| compound | symmetry | functional | V/N [Å³/atom] | experiment |
|---|---|---|---|---|
| monoclinic NbO8TaY2 | P2 | MACE-MPA-0 (machine-learned potential) | 12.7 | - |
| pyrite-type PtP2 | Pa-3 | PET-OMat-S (machine-learned potential) | 15.8 | volume = 15.40 Å³/atom (diffraction) |
| hexagonal C2HfSi | P63mc | PET-OMat-S (machine-learned potential) | 13.4 | - |
| trigonal C4Si3Ta | P3m1 | PET-OMat-S (machine-learned potential) | 11.4 | - |
| rhombohedral CdMgSe2 | R-3m | DFT (PBEsol) | 21.4 | - |
| monoclinic AlIn5N4P2 | Cm | DFT-LDA | 17.0 | - |
| orthorhombic N3Ti2Zr | Immm | r2SCAN meta-GGA | 10.4 | - |
| fcc Ca | Fm-3m | DFT (PBEsol) | 40.2 | volume = 43.63 Å³/atom (299 K, diffraction) |
| LiF | Fm-3m | r2SCAN meta-GGA | 7.9 | volume = 8.17 Å³/atom (diffraction) |
| rock-salt InN | Fm-3m | optB88-vdW | 13.3 | InN (P63mc): volume = 15.39 Å³/atom (diffraction) |
| tetragonal lithium tetraselenophosphate | I-42m | DFT (PBE) | 23.6 | - |
| CuAu-ordered Ga2AsSb | P-4m2 | PET-MAD-S 1.6 (machine-learned potential) | 25.8 | - |
| monoclinic AlN3Sc2 | C2/m | DFT (PBE) | 10.6 | - |
| rhombohedral aluminum carbide | - | DFT (PBEsol) | 11.5 | volume = 11.42 Å³/atom (diffraction) |
| rhombohedral In2SSe | R3m | PBE+D3(BJ) | 27.8 | - |
| rhombohedral CdSeTe3Zn3 | R3m | PET-OMAD-S (machine-learned potential) | 28.0 | - |
| LaAlO3 | I4/mcm | PET-OMAD-S (machine-learned potential) | 11.0 | LaAlO3 (Pm-3m): volume = 11.08 Å³/atom (diffraction) |
| monoclinic In2Ni3Sb2 | C2/m | PET-OMat-S (machine-learned potential) | 18.2 | - |
| triclinic C4CaCd3O12 | P-1 | r2SCAN meta-GGA | 12.1 | - |
| RbTlTe | Pnma | PET-OMat-S (machine-learned potential) | 45.3 | - |
| tetragonal Al3As2P | I-4m2 | DFT-LDA | 21.5 | - |
| 2H-SSeW | - | PET-MAD-S 1.6+D3(BJ) (machine-learned potential) | 19.3 | - |
| monoclinic CdPb3S6Sn2 | Pm | DFT (PBE) | 25.6 | - |
| rhombohedral lithium indium selenide | R3m | MACE-MPA-0+D3(BJ) (machine-learned potential) | 25.6 | - |
| trigonal MgSSeZn | P3m1 | r2SCAN meta-GGA | 22.8 | - |
| SiO2 | Pna21 | r2SCAN meta-GGA | 14.7 | SiO2 (P3221): volume = 12.55 Å³/atom (diffraction) |
| cubic Al4MgO8Zn | F-43m | DFT (PBEsol) | 9.5 | - |
| monoclinic titanium(IV) chloride | P2/c | optB88-vdW | 24.4 | TiCl4 (P21/c): volume = 29.62 Å³/atom (150 K, diffraction) |
| LaRh3B2 | P6/mmm | r2SCAN meta-GGA | 13.6 | volume = 13.63 Å³/atom (diffraction) |
| hexagonal N4Nb3V | P-6m2 | SevenNet-l3i5 (machine-learned potential) | 10.5 | - |
| orthorhombic CRe2SiY | Cmcm | r2SCAN meta-GGA | 15.5 | - |
| spinel MgO4Rh2 | - | DFT (PBEsol) | 11.3 | volume = 11.08 Å³/atom (diffraction) |